Simulation summary

| compound | space group | case | functional | remark | result | lab value |
|---|---|---|---|---|---|---|
| hexagonal SrAg₅ | P6/mmm, hexagonal | - | PBEsol | - | a-axis lattice constant 5.623 Å; cell length c 4.568 Å; ρ_calc 8.323 g cm⁻³; ⟨dNN⟩ 2.876 Å | a = 5.67, c = 4.62 Å (hexagonal, x-ray diffraction), density 8.16 g/cm³ (hexagonal) |
| rhombohedral Cd₅Zn₂SSe₆ | R3m, rhombohedral | (101̄0)-plane biaxial strain: +4.5%, cell clamped out of plane | PBE | - | me* 0.07 mₑ | - |
| CdI2-type FeBr₂ | - | - | rev-vdW-DF2 | - | volume 24.2 A^3/atom | volume 25.63 Å³/atom (293 K, diffraction) |
| GeSSe | - | two-dimensional crystal, both in-plane lattice constants changed by +3% | PBEsol | doubtful: the gap is so narrow that the bands may be inverted | hole effective mass (harmonic mean over directions) 0.390 mₑ | - |
| monoclinic ordered Hf₀.₅Ti₀.₅Ge₀.₅Si₁.₅ | C2, monoclinic | - | PBE | - | minimum first-shell distance around Ge 2.610 Å; maximum distance from Ge to its first-shell neighbors 3.347 Å | - |
| trigonal ordered Hf₀.₅Ti₀.₅N | P3̄m1, trigonal | same cell size and shape as HfMoN₂ | PBE | - | electronic density of states at the Fermi level N(EF) 0.561 states/eV per atom; average vF 4.036 10⁵ m/s | - |
| tetragonal HfNbO₄ | P4̄m2, tetragonal | under 20 GPa | SevenNet-0 (machine-learned potential) | - | volume 10.1 A^3/atom | - |
| rhombohedral ordered AlP₀.₅As₀.₅ | R3m, rhombohedral | same cell size and shape as Ga₂PAs | PBEsol | - | B0 84 GPa | - |
| W2MoSi6 | C222 | - | PBEsol | - | frequency of the lowest Γ-point optical mode (negative values denote imaginary frequencies) 155.6 1/cm | - |
| orthorhombic Sr₃ZrSn₂O₉ | Pmm2, orthorhombic | - | r²SCAN | doubtful | E_f -2.82 eV per atom | - |
| hexagonal LaIr₃Si₂ | P6/mmm, hexagonal | under 5 GPa | r²SCAN | - | volume 16.4 A^3/atom | - |
| tetragonal Ni₂B | I4/mcm, tetragonal | - | TPSS | - | DOS within ~0.2 eV of EF 0.598 states/eV per atom | - |
| beta-NaFeO2-type LiInSe₂ | - | (010)-plane biaxial strain: -3%, cell clamped out of plane | r2SCAN+rVV10 | - | hole effective mass (harmonic mean over directions) 0.514 mₑ; E_strained − E_unstrained 13.23 meV atom⁻¹; mean in-plane stress σ∥ (positive = tensile) -2.816 GPa | - |
| tetragonal ordered GaP₀.₇₅As₀.₂₅ | P4̄m2, tetragonal | -0.8% biaxial strain parallel to (001) | GW (G₀W₀@PBEsol) | - | calculated direct gap Eg,dir 1.905 eV | - |
| WMoN2 | P3m1 | -1% biaxial strain in the (0001) plane | PBE | - | strain along the (0001) plane normal 0.604 % | - |
| tetragonal ordered BaZr₀.₅Ti₀.₅O₃ | P4/mmm, tetragonal | +1% biaxial strain parallel to (110) | PBEsol | - | E_strained − E_unstrained 2.691 meV atom⁻¹; mean in-plane stress σ∥ (positive = tensile) 3.398 GPa | - |
| 1T-NbTe2 | P-3m1 | - | r²SCAN | - | calculated band-gap energy 0.00 eV | NbTe2 (phase not stated): band gap 0 eV (metallic, no gap) |
| Mo2SSe2Te | Cm | - | PET-OMAD-S+D3(BJ) (machine-learned potential) | without LO-TO splitting | top zone-centre optical mode 417 1/cm | - |
| VFeC | P3m1 | -0.8% uniaxial strain along [0001] | revPBE | - | net magnetic moment μ 0.44 μ_B/atom | - |
| pyrite-type PdS2 | Pa-3 | - | PBEsol | without LO-TO splitting | top zone-centre optical mode 432 1/cm | PdS2 (Pbca): highest zone-centre phonon 482 cm⁻¹ (film, 10 nm, polarized Raman) |
| orthorhombic NbVSi₂ | Immm, orthorhombic | - | PBEsol | - | DOS within ~0.2 eV of EF 0.623 states/eV per atom; average vF 5.334 10⁵ m/s | - |
| orthorhombic PbTiSe₃ | Amm2, orthorhombic | - | MACE-MPA-0 (machine-learned potential) | - | volume 27.6 A^3/atom | - |
| rock-salt NaCl | - | +2% strain along [001], no Poisson relaxation | LDA | - | E_strained − E_unstrained 1.731 meV atom⁻¹; σ (uniaxial, tension positive) 1.281 GPa | - |
| hexagonal VNbS₄ | P6̄m2, hexagonal | - | rVV10 | - | a-axis lattice constant 3.301 Å; cell length c 12.13 Å; ρ_calc 3.946 g cm⁻³; ⟨dNN⟩ 2.448 Å; minimum first-shell distance around Nb 2.488 Å; maximum distance from Nb to its first-shell neighbors 2.488 Å | - |
| TiMo3Co8 | P-4m2 | on the lattice of TiNb3Co8 | PBEsol | - | ⟨dNN⟩ 2.452 Å; average distance from the Mo site to its 16 nearest neighbors 2.768 Å | - |
| monoclinic RuPt₂NiGe₄ | Pm, monoclinic | uniaxially strained by -1.5% along [010] | PET-OMat-S (machine-learned potential) | - | volume 15.7 A^3/atom | - |
| Mg5ZnO6 | R3 | - | PBE | - | frequency of the lowest Γ-point optical mode (negative values denote imaginary frequencies) 144.5 1/cm | - |
| trigonal MgZnPI | P3m1, trigonal | +0.8% biaxial strain parallel to (0001) | PBEsol | - | volume 28.1 A^3/atom | - |
| trigonal ZrSnSe₄ | P3̄m1, trigonal | - | r2SCAN+D3(BJ)-ATM | - | calculated band-gap energy 0.43 eV | - |
| Cs6CoZnCl10 | I-42m | at 1.5 GPa | PBEsol | - | net magnetic moment μ 0.17 μ_B/atom | - |
| hcp Ta | P63/mmc | - | EAM (force field) | doubtful: it relaxed to a cell whose proportions differ from the given one's by over 8%; without LO-TO splitting | top zone-centre optical mode 127 1/cm | - |
| sigma-phase Ta₂Al | - | uniaxially strained by -1% along [110] | PBEsol | - | a-axis lattice constant 9.817 Å; cell length c 5.179 Å; ρ_calc 12.94 g cm⁻³; ⟨dNN⟩ 2.637 Å; minimum first-shell distance around Ta 2.570 Å; maximum distance from Ta to its first-shell neighbors 3.293 Å | unstrained Ta2Al (Nb2Al type, P42/mnm): a = 9.828, c = 5.232 Å; unstrained Ta2Al (P42/mnm): density 12.774 g/cm³ (X-ray) |